Calculated properties

PET-OMat-S (machine-learned potential) run on SrPd2In (P63/mmc, no. 194), +1% uniaxial strain along [11-20], other dimensions held finished: ΔE vs. the undeformed cell = 0.787 meV atom⁻¹, uniaxial tensile stress (negative in compression) = 1.032 GPa
DFT (LDA) run on Rb2H2S (C2/c, no. 15) finished: average volume per atom = 21.3 A^3/atom
DFT-r2SCAN run on NiAgBi2 (P-3m1) finished: average volume per atom = 22.6 A^3/atom
r2SCAN+SOC run on Sr2IrGa (R3m, no. 160) finished: E_f = -0.49 eV per atom
r2SCAN+rVV10 run on Si2Te (Cmcm, no. 63), at 2 GPa finished: computed electronic band gap = 0.00 eV
DD-r2SCANH run on B2CSe (I-42d), on the lattice of B2CS finished: computed minimum direct energy gap = 1.667 eV
DFT-r2SCAN run on chalcopyrite ZnSnAs2 (I-42d, no. 122), -1% biaxial strain in the (001) plane finished: computed minimum direct energy gap = 0.337 eV [measured: unstrained ZnSnAs2 (I-42d): band gap 0.65 eV]
MS2 run on Rb2Sn2PSb (P3m1, no. 156) (remark: doubtful: the gap is so narrow that the bands may be inverted) finished: CBM effective mass = 0.18 m_e
PET-OMAD-S (machine-learned potential) run on MgCdSn2P4 (I-4, no. 82) (remark: without LO-TO splitting) finished: ω_max(Γ) = 360 cm⁻¹
DFT-PBEsol run on TaRu2Cu (I-4m2, no. 119) (remark: doubtful) finished: room-temperature resistivity = 95.2 μΩ cm
BEEF-vdW run on ZrGa2 (P6/mmm, no. 191) finished: density of states N(E) averaged over approximately EF ± 0.2 eV = 0.207 states/eV per atom, avg. Fermi velocity vF = 4.552 10⁵ m/s
HISS run on Ti3Sn (Pmmn, no. 59) finished: density of states N(E) averaged over approximately EF ± 0.2 eV = 0.722 states/eV per atom